compound & symmetry & case & method & remark & result & expt. \\
\hline
AlAuSe$_{2}$ & P3m1 & - & MACE-MPA-0 (machine-learned potential) & - & single-crystal elastic constant C44 6.70 GPa & - \\
ordered Ta$_{0.5}$Nb$_{0.5}$P & P$\bar{6}$m2 & - & PET-OMat-S (machine-learned potential) & - & single-crystal elastic constant C44 183.6 GPa; Poisson's ratio (Hill) 0.239; polycrystalline longitudinal sound velocity 6.357 km s⁻¹; S-wave velocity of the polycrystalline material 3.721 km s⁻¹; Debye temperature from elastic constants 486.8 K & - \\
Heusler AlRu$_{2}$Ti & Fm$\bar{3}$m & - & PBE & - & single-crystal elastic constant C44 94.65 GPa; Poisson's ratio (Hill) 0.307; polycrystalline longitudinal sound velocity 6.411 km s⁻¹; S-wave velocity of the polycrystalline material 3.386 km s⁻¹; Debye temperature from elastic constants 466.5 K & - \\
Cu2CdSnO4 & P-3m1 & - & SevenNet-l3i5 (machine-learned potential) & - & single-crystal elastic constant C44 9.95 GPa; Poisson's ratio (Hill) 0.391; polycrystalline longitudinal sound velocity 4.620 km s⁻¹; S-wave velocity of the polycrystalline material 1.952 km s⁻¹; Debye temperature from elastic constants 265.4 K & - \\
PbTi2SnO6 & P4mm & - & MACE-MPA-0 (machine-learned potential) & doubtful: it relaxed to a cell whose proportions differ from the given one's by over 8% & single-crystal elastic constant C44 25.95 GPa; Poisson's ratio (Hill) 0.265; polycrystalline longitudinal sound velocity 4.478 km s⁻¹; S-wave velocity of the polycrystalline material 2.534 km s⁻¹; Debye temperature from elastic constants 343.5 K & - \\
sodium & Im$\bar{3}$m & - & PBEsol & - & single-crystal elastic constant C44 6.47 GPa; Poisson's ratio (Hill) 0.338 & C44 = 4.26 GPa (bcc, single crystal), Poisson's ratio = 0.315 (bcc, 90 K) \\
CCrNNb & P4/mmm & - & MACE-MPA-0 (machine-learned potential) & not the ground state & single-crystal elastic constant C44 76.76 GPa; Poisson's ratio (Hill) 0.281; polycrystalline longitudinal sound velocity 7.043 km s⁻¹; S-wave velocity of the polycrystalline material 3.889 km s⁻¹; Debye temperature from elastic constants 599.4 K & - \\
Ga$_{2}$In$_{2}$SSe$_{3}$ & R3m & - & PET-OMAD-S+D3(BJ) (machine-learned potential) & - & single-crystal elastic constant C44 5.95 GPa & - \\
Hf$_{2}$N$_{4}$TaZr & R$\bar{3}$m & - & PET-OMAD-S (machine-learned potential) & - & single-crystal elastic constant C44 195.4 GPa; Poisson's ratio (Hill) 0.277; polycrystalline longitudinal sound velocity 5.879 km s⁻¹; S-wave velocity of the polycrystalline material 3.267 km s⁻¹; Debye temperature from elastic constants 483.8 K & - \\
CdMg$_{2}$O$_{5}$Zn$_{2}$ & R3m & ordered R3m structure with 30% unlike-atom pairs & SevenNet-l3i5 (machine-learned potential) & - & single-crystal elastic constant C44 26.75 GPa; ω$_{max}$(Γ) of the simulation cell 588.2 cm⁻¹; E$_{rel}$ (reference: R3m ordering, 40% unlike pairs) -0.783 meV/atom & - \\
cubic perovskite Cl$_{3}$KPb & - & - & r2SCAN & - & single-crystal elastic constant C44 3.56 GPa; Poisson's ratio (Hill) 0.338; polycrystalline longitudinal sound velocity 3.351 km s⁻¹; S-wave velocity of the polycrystalline material 1.658 km s⁻¹; Debye temperature from elastic constants 167.8 K & - \\
HfSSe & R3m & - & PET-OMat-S (machine-learned potential) & - & single-crystal elastic constant C44 23.64 GPa & - \\
S$_{8}$SbTa & P422 & - & PET-OMat-S (machine-learned potential) & - & single-crystal elastic constant C44 17.45 GPa & - \\
AlAs$_{3}$In$_{2}$ & P3m1 & - & vdW-DF2 & - & single-crystal elastic constant C44 21.95 GPa; Poisson's ratio (Hill) 0.256; Vickers hardness predicted by an empirical model 3.730 GPa; polycrystalline longitudinal sound velocity 4.122 km s⁻¹; S-wave velocity of the polycrystalline material 2.362 km s⁻¹; Debye temperature from elastic constants 251.2 K & - \\
CSi$_{14}$Sn & P$\bar{4}$2m & - & PET-OMat-S (machine-learned potential) & - & single-crystal elastic constant C44 69.55 GPa & - \\
Ti3TaCo8 & R3m & - & EAM (force field) & - & single-crystal elastic constant C44 63.00 GPa; Poisson's ratio (Hill) 0.321; polycrystalline longitudinal sound velocity 5.567 km s⁻¹; S-wave velocity of the polycrystalline material 2.858 km s⁻¹; Debye temperature from elastic constants 404.7 K & - \\
bcc tungsten & - & - & PBE & - & single-crystal elastic constant C44 141.5 GPa; Poisson's ratio (Hill) 0.291; polycrystalline longitudinal sound velocity 5.143 km s⁻¹; S-wave velocity of the polycrystalline material 2.791 km s⁻¹; Debye temperature from elastic constants 366.9 K & C44 = 161 GPa (cubic, single crystal, 298 K, adiabatic), Poisson's ratio = 0.28 (polycrystal, 295 K), longitudinal speed of sound = 5.41 km/s (bulk (plate) velocity, drawn), transverse speed of sound = 2890 m/s (298 K, annealed), Debye temperature = 384 K (from elastic constants) \\
cubic CsPbBr3 & Pm-3m & - & PBEsol & - & single-crystal elastic constant C44 4.05 GPa; Poisson's ratio (Hill) 0.321; polycrystalline longitudinal sound velocity 2.631 km s⁻¹; S-wave velocity of the polycrystalline material 1.351 km s⁻¹; Debye temperature from elastic constants 131.3 K & C44 = 2.45 GPa (at 420 K, by inelastic neutron scattering, on a single crystal) \\
BaP$_{2}$Pb$_{2}$ & P$\bar{3}$m1 & - & PBEsol & - & single-crystal elastic constant C44 9.62 GPa; Poisson's ratio (Hill) 0.296; polycrystalline longitudinal sound velocity 2.793 km s⁻¹; S-wave velocity of the polycrystalline material 1.503 km s⁻¹; Debye temperature from elastic constants 160.8 K & - \\
HfCrC2 & P4/mmm & - & PET-OMat-S (machine-learned potential) & not the ground state & single-crystal elastic constant C44 125.6 GPa; Poisson's ratio (Hill) 0.250; polycrystalline longitudinal sound velocity 6.553 km s⁻¹; S-wave velocity of the polycrystalline material 3.785 km s⁻¹; Debye temperature from elastic constants 564.6 K & - \\
Nb2AlC MAX phase & P63/mmc & on the lattice of Nb2GaC & PET-OMat-S (machine-learned potential) & - & single-crystal elastic constant C44 130.1 GPa & - \\
AgGdPb & P6$_{3}$/mmc & - & PET-OMat-S (machine-learned potential) & - & single-crystal elastic constant C44 33.29 GPa; Poisson's ratio (Hill) 0.279; polycrystalline longitudinal sound velocity 3.049 km s⁻¹; S-wave velocity of the polycrystalline material 1.687 km s⁻¹; Debye temperature from elastic constants 190.1 K & - \\
AlMg$_{2}$Pd & F$\bar{4}$3m & - & PBEsol & - & single-crystal elastic constant C44 64.96 GPa; direction-averaged Drude plasma frequency 6.656 eV; ρ × λ (directional average) 11.81 10⁻¹⁶ Ω m²; Poisson's ratio (Hill) 0.354 & - \\
ordered Ga$_{0.75}$Al$_{0.25}$N & R$\bar{3}$m & - & MACE-MPA-0 (machine-learned potential) & - & single-crystal elastic constant C44 102.8 GPa; Poisson's ratio (Hill) 0.258; polycrystalline longitudinal sound velocity 7.608 km s⁻¹; S-wave velocity of the polycrystalline material 4.346 km s⁻¹; Debye temperature from elastic constants 681.9 K & - \\
MgPbSSe & P4/mmm & - & PBEsol & - & single-crystal elastic constant C44 23.63 GPa; Poisson's ratio (Hill) 0.258; polycrystalline longitudinal sound velocity 4.213 km s⁻¹; S-wave velocity of the polycrystalline material 2.405 km s⁻¹; Debye temperature from elastic constants 276.8 K & - \\
β′-AgZn & - & - & PBEsol & - & single-crystal elastic constant C44 67.39 GPa; Poisson's ratio (Hill) 0.388 & C44 = 54.8 GPa (ultrasonic pulse-echo data of Matsuo 1980) \\
CsCl-type AuZn & - & - & PBEsol & - & single-crystal elastic constant C44 57.61 GPa; T$_{m}$ 851.3 K; Poisson's ratio (Hill) 0.421 & C44 = 66.6 GPa (single crystal, 0 K, resonant ultrasound spectroscopy), melting point = 1031 K \\
ordered Sc$_{0.5}$Al$_{0.5}$N & R$\bar{3}$m & - & MACE-MPA-0 (machine-learned potential) & - & single-crystal elastic constant C44 126.1 GPa & - \\
C$_{2}$SiTi & R3m & - & SevenNet-0 (machine-learned potential) & - & single-crystal elastic constant C44 51.97 GPa; Poisson's ratio (Hill) 0.340; polycrystalline longitudinal sound velocity 8.921 km s⁻¹; S-wave velocity of the polycrystalline material 4.396 km s⁻¹; Debye temperature from elastic constants 647.0 K & - \\
Ag$_{2}$O$_{4}$SnZn & P$\bar{3}$m1 & - & MACE-MPA-0 (machine-learned potential) & - & single-crystal elastic constant C44 5.48 GPa; Poisson's ratio (Hill) 0.410 & - \\
AlAs$_{6}$B$_{5}$ & P$\bar{6}$m2 & - & PBE+D3(BJ) & doubtful & single-crystal elastic constant C44 9.40 GPa; Poisson's ratio (Hill) 0.241 & - \\
As$_{3}$MoTaW & P$\bar{6}$m2 & - & PET-OMAD-S (machine-learned potential) & - & single-crystal elastic constant C44 155.4 GPa & - \\